* Bi-I: LDA average volume per atom 34.0 A^3/atom; vs experiment: volume = 35.07 Å³/atom (78 K, diffraction)
* tetragonal PbSn3SeS3 (P4/mmm): r²SCAN average volume per atom 25.8 A^3/atom
* L11 CuPt: EAM (force field) average volume per atom 12.8 A^3/atom
* cubic Hf4CN3 (Pm-3m): TPSS average volume per atom 11.8 A^3/atom
* HfSiC2 (P63mc), at 5 GPa: WC average volume per atom 12.8 A^3/atom
* tetragonal Mn9DyGe2 (I4_1/amd): PBE average volume per atom 13.1 A^3/atom
* cubic TiGaO3 (Pm-3m): PBEsol average volume per atom 11.2 A^3/atom
* monoclinic Al4NbTi (P2): PBE average volume per atom 16.8 A^3/atom
* monoclinic ordered MoS0.75Se0.5Te0.75 (Pm): PET-OMAD-S+D3(BJ) (machine-learned potential) average volume per atom 19.4 A^3/atom
* orthorhombic ordered Zr0.25Ti0.75O2 (C222), uniaxial [001] strain of -1.6%: PBE average volume per atom 12.4 A^3/atom
* FeNi3B2 (Fmm2): PBE average volume per atom 8.9 A^3/atom
* cubic Ni3VN (Pm-3m): SevenNet-l3i5 (machine-learned potential) average volume per atom 10.4 A^3/atom
* trigonal WNbSe2Te2 (P3m1), -3% equibiaxial strain in (0001): rev-vdW-DF2 average volume per atom 22.6 A^3/atom
* cubic TiPbO3, starting symmetry: Pmmm: PBE average volume per atom 12.5 A^3/atom; vs experiment: TiPbO3 (P4mm): volume = 12.63 Å³/atom (diffraction)
* rhombohedral AlB5N6 (R3): PBEsol average volume per atom 6.6 A^3/atom
* NaCl-type SnSb, +3% equibiaxial strain in (001): r²SCAN average volume per atom 30.5 A^3/atom; vs experiment: unstrained SnSb (Fm-3m): volume = 28.79 Å³/atom (diffraction)